Simulation summary

optB88-vdW predicts that orthorhombic Ti2RuAl5 (space group Cmmm) has a volume of 15 Å³/atom. LDA gives trigonal SnGe2 (space group P-3m1) (-1% equibiaxial strain in (0001)) a volume of 25 Å³/atom. PBEsol predicts that tetragonal AgGaGeSe4 (space group I-4) has a volume of 24 Å³/atom. PBEsol predicts that LaSe2 (space group P21/c) has a volume of 25 Å³/atom. HSE06 gives cubic MnFe2Sn (space group Fm-3m) (remark: not the ground state; doubtful) a volume of 16 Å³/atom. PET-OMat-S (machine-learned potential) gives KAgCu2Br4 (space group I222) a volume of 31 Å³/atom. TM gives tetragonal K4Na4SOSe2 (space group I4mm) (remark: doubtful: the cell isn't fully relaxed) a volume of 25 Å³/atom. PBEsol predicts that Al3BN2As2 (space group Cm) has a volume of 14 Å³/atom. HSE06+D3(BJ) gives tetragonal tellurium (space group P41) a volume of 31 Å³/atom. When Te (P3221) is measured, the volume is 33.77 Å³/atom (diffraction). HSE06 gives monoclinic La3Y2LuSb3As3 (space group Cm) a volume of 29 Å³/atom. PET-OMat-S (machine-learned potential) predicts that orthorhombic NbCr2Si (space group Ama2) has a volume of 13 Å³/atom. PBEsol predicts that rhombohedral In3Al2Sb2As3 (space group R3m) (-2% uniaxial deformation along [1-100]) has a volume of 28 Å³/atom. r2SCAN+rVV10+SOC predicts that monoclinic Na2Pb2S3 (space group C2/m) has a volume of 28 Å³/atom. MS2 gives Ru2GeSi (space group Fm-3m) a volume of 13 Å³/atom. r2SCAN+SOC gives orthorhombic TiRu2RhAl2 (space group Cmmm) (-1.2% uniaxial deformation along [010]) a volume of 14 Å³/atom. HSE06 predicts that tetragonal Pt2Cu (space group I4/mmm) has a volume of 14 Å³/atom. HSE06 gives tetragonal Rb2VF4 (space group I4/mmm) (-1% equibiaxial strain in (001)) a volume of 17 Å³/atom. SevenNet-l3i5 (machine-learned potential) gives cubic MgLaCuZn (space group F-43m) a volume of 21 Å³/atom. SevenNet-0 (machine-learned potential) predicts that monoclinic KNa2TlBrCl3 (space group Pm) (+3% equibiaxial strain in (001)) has a volume of 30 Å³/atom. PET-MAD-S 1.6 (machine-learned potential) gives trigonal Ge3Sn (space group P3m1) a volume of 26 Å³/atom. SCAN0 gives cubic antiperovskite Ca3GeO (space group Pm-3m) (-0.75% uniaxial strain along [001]) a volume of 21 Å³/atom. Experiment gives unstrained Ca3GeO (Pm-3m) a volume of 21.14 Å³/atom (diffraction). PET-OMAD-S (machine-learned potential) gives tetragonal TiNbGa2 (space group P4/mmm) a volume of 16 Å³/atom. r2SCAN+rVV10 predicts that orthorhombic BaCdCu2O4 (space group Cmmm) has a volume of 16 Å³/atom. MS-PBEl gives orthorhombic TaMoZnPt (space group Pmmm) a volume of 15 Å³/atom. HSE06 gives tetragonal ScZrAl (space group I4mm) a volume of 21 Å³/atom. HSE06+D3(BJ) gives monoclinic magnesium metastannate (space group P21/m) (+3% equibiaxial strain in (001)) a volume of 14 Å³/atom. r2SCAN+D3(BJ) predicts that monoclinic Rb2SrCd2S4 (space group C2/m) has a volume of 28 Å³/atom. GAM gives orthorhombic CdSb2 (space group Pna21) a volume of 39 Å³/atom. r2SCAN gives BaCa (space group Pmmn) a volume of 53 Å³/atom. PET-MAD-S 1.6 (machine-learned potential) predicts that monoclinic InAl3P2Sb2 (space group Cm) has a volume of 26 Å³/atom. AM05 predicts that rhombohedral NiCoO2 (space group R-3m) has a volume of 9 Å³/atom. r2SCAN gives orthorhombic Cu2CdHfSe2Te2 (space group Fmm2) (-0.5% equibiaxial strain in (001)) a volume of 27 Å³/atom.